Calculated properties

Ge3Sn8C in P3m1 by AM05 => D(E) averaged from about 0.4 eV below to about 0.4 eV above E_F 0.159 states/eV per atom
orthorhombic Se in Cmme, at 6 gigapascals by optPBE-vdW => D(E) averaged from about 0.4 eV below to about 0.4 eV above E_F 0.549 states/eV per atom
triclinic C₁₄H₁₂N₂Te₄ in P1̄, at 2 gigapascals by r2SCAN meta-GGA => D(E) averaged from about 0.4 eV below to about 0.4 eV above E_F 0.086 states/eV per atom
Lu2Br5 in P21/m, +3% uniaxial strain along [010] by r2SCAN+SOC (remark: doubtful: the average over energy may be far from the value at the Fermi level itself, and can even change the other way) => D(E) averaged from about 0.4 eV below to about 0.4 eV above E_F 0.369 states/eV per atom
orthorhombic Ta₃Co₄Ge₂Si₂ in Immm, constrained to the Zr₃Co₄Ge₂Si₂ lattice by HISS => D(E) averaged from about 0.4 eV below to about 0.4 eV above E_F 0.302 states/eV per atom
tetragonal MnN in I4/mmm, +2% biaxial strain parallel to (001) by HSE06 hybrid DFT => D(E) averaged from about 0.4 eV below to about 0.4 eV above E_F 0.203 states/eV per atom, largest on-site spin moment 3.583 μB; vs experimental value: unstrained MnN (theta-MnN, tetragonally distorted NaCl type, I4/mmm): ordered moment 3.3 μB (for Mn, 300 K, neutron powder diffraction)
orthorhombic Fe₁₄CoCd in Cmmm, (001) biaxial strain, ε_∥ = +2.4%, ε_⊥ = 0 by r2SCAN meta-GGA => D(E) averaged from about 0.4 eV below to about 0.4 eV above E_F 0.666 states/eV per atom, spin polarisation of the electronic states near the Fermi level -60.20 %, largest on-site spin moment 2.846 μB, average in-plane stress (σ_xx + σ_yy)/2 (tensile > 0) 8.356 GPa
hexagonal ZrCo₆Ge₄Si₂ in P6̄m2, +3% biaxial strain parallel to (0001) by r2SCAN meta-GGA => D(E) averaged from about 0.4 eV below to about 0.4 eV above E_F 0.580 states/eV per atom, strain energy per atom 22.60 meV per atom, average in-plane stress (σ_xx + σ_yy)/2 (tensile > 0) 9.277 GPa
orthorhombic CuInSbSe₄ in Imma by r2SCAN meta-GGA => D(E) averaged from about 0.4 eV below to about 0.4 eV above E_F 0.334 states/eV per atom, Voigt–Reuss–Hill shear modulus 22.65 GPa, Young's modulus E in the Hill approximation 60.77 GPa, Poisson's ratio (Voigt–Reuss–Hill average) 0.341, polycrystalline longitudinal elastic wave velocity v_l 3.983 km s⁻¹, v_t (polycrystal) 1.954 km s⁻¹
Zr2TiCo3Cu6 in Fmmm, +0.8% biaxial strain in the (001) plane by GAM => D(E) averaged from about 0.4 eV below to about 0.4 eV above E_F 0.376 states/eV per atom
tetragonal VWMoPd in P4mm, P4mm-ordered, unlike-pair fraction 43% by r2SCAN meta-GGA => D(E) averaged from about 0.4 eV below to about 0.4 eV above E_F 0.652 states/eV per atom, energy difference ΔE with respect to the I4mm ordered configuration -36.36 meV per atom
tetragonal Au₄S₃ in I4₁/amd by DFT-LDA => D(E) averaged from about 0.4 eV below to about 0.4 eV above E_F 0.419 states/eV per atom
tetragonal WV₂O₆ in P4₂/mnm, +1.5% [100] uniaxial strain by r2SCAN+D3(BJ) => D(E) averaged from about 0.4 eV below to about 0.4 eV above E_F 0.366 states/eV per atom, spin polarisation of the electronic states near the Fermi level 99.23 %, largest on-site spin moment 1.567 μB; vs experimental value: unstrained WV2O6 (P42/mnm): ordered moment 0.9 μB (for V, neutron powder diffraction)
trigonal NbW₃S₇Se in P3m1 by GFN1-xTB (tight binding) => D(E) averaged from about 0.4 eV below to about 0.4 eV above E_F 0.319 states/eV per atom
orthorhombic Ag₃BiO₄ in Aem2 by mBEEF => D(E) averaged from about 0.4 eV below to about 0.4 eV above E_F 0.327 states/eV per atom
orthorhombic Cr₂B in Fddd, +1.2% biaxial strain parallel to (001) by HSE06 hybrid DFT => D(E) averaged from about 0.4 eV below to about 0.4 eV above E_F 0.475 states/eV per atom, strain energy per atom 5.787 meV per atom, average in-plane stress (σ_xx + σ_yy)/2 (tensile > 0) 8.383 GPa